DFT results

* Ba3Sn2 [P43212]: DFT (r2SCAN) magnetic moment 0.00 μB/atom
* GeMnO6Ti2 [P1, #1]: r2SCAN+U magnetic moment 0.00 μB/atom
* Rh4SbTe3 [P1, #1]: DFT (r2SCAN) magnetic moment 0.00 μB/atom
* LiAlO2 [I-42d]: r2SCAN+rVV10 magnetic moment 0.00 μB/atom
* Ni10O17Re2 [P-3, #147]: r2SCAN+U magnetic moment 0.00 μB/atom
* Pt3Sn2Zn5 [I-43m, #217]: DFT (r2SCAN) magnetic moment 0.00 μB/atom
* Ba3BiO4Sn [Cmcm, #63]: DFT (r2SCAN) magnetic moment 0.00 μB/atom
* BSiW [P63mc, #186]: DFT (r2SCAN) magnetic moment 0.00 μB/atom
* chromous iodide [I41/amd, #141]: r2SCAN+rVV10 magnetic moment 0.00 μB/atom
* ScHfGe2N5 [Pnma]: DFT (r2SCAN) magnetic moment 0.00 μB/atom
* RuSb3Sr3 [P3m1, #156]: DFT (r2SCAN) magnetic moment 0.00 μB/atom
* GaMn5Se8 [F-43m, #216]: DFT (r2SCAN) magnetic moment 0.86 μB/atom
* Ba2HfN5Re [P4/nmm, #129]: DFT (r2SCAN) magnetic moment 0.00 μB/atom
* CrWF7 [P-1]: r2SCAN+U+rVV10 magnetic moment 0.00 μB/atom
* C34Ti21W28 [R3, #146]: DFT (r2SCAN) magnetic moment 0.00 μB/atom
* Y4GaN5 [Cmcm]: DFT (r2SCAN) magnetic moment 0.00 μB/atom
* B2FeMn [I41md, #109]: DFT-PBEsol magnetic moment 0.82 μB/atom [experiment: B2FeMn (alloy, Pnma): saturation moment per atom = 0.6816 μB (magnetometry)]
* Nb3Pd [Pm-3n]: DFT (r2SCAN) magnetic moment 0.00 μB/atom
* CCu3LaO5 [P-1, #2]: r2SCAN+rVV10 magnetic moment 0.00 μB/atom
* Fe2S4Zn [Ama2, #40]: hybrid DFT (HSE06) magnetic moment 0.00 μB/atom
* ScVAsSe2 [P2/m]: r2SCAN+rVV10 (remark: the magnetic order is undecided) magnetic moment 0.07 μB/atom
* aluminium orthophosphate [P-6m2, #187]: SCAN magnetic moment 0.00 μB/atom
* B26P3 [P-1, #2]: DFT (r2SCAN) magnetic moment 0.00 μB/atom
* IrMnO6Ti [Pmn21, #31]: r2SCAN+U magnetic moment 0.22 μB/atom